DFT results

## LaNbO4 (I41/a), (001) surface, 14.7 Å film
r2SCAN meta-GGA results
E_vac − E_VBM: 7.21 eV

## Co4HfZrSiGe3 (Amm2)
DFT-LDA results
formation energy per atom: -0.64 eV/atom

## (010) Pd4Co2Si3 surface (Amm2), 20.6 Å film
DFT (PBE) results
E_vac − EF: 4.61 eV

## rutile VO2 (P42/mnm), (100) surface, 6.8 Å film
r2SCAN meta-GGA results
remark: doubtful: it includes the strain energy of another functional's geometry
E_surf: 0.80 J/m²

## α-gallium(III) oxide
PBEsol+D3(BJ) results
computed width of the largest electronic gap close to EF: 2.700 eV
computed energy of the lowest unoccupied state relative to the highest occupied state: 2.700 eV
observed: band gap 5.1 eV (α, corundum)

## normal spinel Al2MgO4
rigid-ion Morse (force field) results
cell volume per atom: 9.4 Å³/atom
observed: volume 9.42 Å³/atom (diffraction)

## ordered Sn0.25Si0.25Ge0.5 (P-4m2)
PBE+SOC results
electronic DOS in a window of about ±0.4 eV centered on the Fermi energy: 0.054 states/eV per atom

## InAlAsSb (P3m1), neutral As vacancy, 36-atom cell
LAK results
electronic DOS in a window of about ±0.4 eV centered on the Fermi energy: 0.172 states/eV per atom

## antimony phosphide (SbP) (Aem2), isolated sheet, 1 layer
PET-OMat-S (machine-learned potential) results
remark: doubtful: it includes the strain energy of another functional's geometry
formation energy per atom: 0.24 eV/atom

## 3R-niobium disulfide, isolated sheet, 3 layers
rVV10 results
cleaving energy: 0.50 J/m²

## ordered W0.5Mo0.5Si2 (Cmmm)
DFT (PBE) results
compression modulus: 212 GPa

## TaMoS4 (P-6m2), V substituting for Mo, 1 in 4
PET-OMat-S (machine-learned potential) results
remark: doubtful: it includes the strain energy of another functional's geometry
substitutional energy: -0.08 eV

## Sc8InGaAl2N12 (P-1)
r2SCAN meta-GGA results
D_calc: 4.903 g/cm^3
average distance from each atom to its closest neighbor: 2.175 Å
lattice parameter a: 6.282 Å
lattice constant b: 6.283 Å
lattice parameter c: 8.209 Å
mean bond length at the In site for 6-fold coordination: 2.245 Å

## Pt4SSe7, sheet
DFT (PBE) results
remark: doubtful
E_vac − E_VBM: 5.71 eV

## In6Al5GaS6Se6 (P31m)
PET-OMat-S+D3(BJ) (machine-learned potential) results
isotropic shear modulus μ (Hill approximation): 17.74 GPa
Young's modulus (Voigt–Reuss–Hill average): 44.84 GPa
frequency of the highest optical mode at Γ in the computed cell: 376.8 cm-1
enthalpy of mixing ΔH_mix from the P3m1 end members InGaSSe and InAlSSe: 1.518 meV atom⁻¹

## GeSi4C (Cm)
DFT (PBEsol) results
computed bandgap: 0.00 eV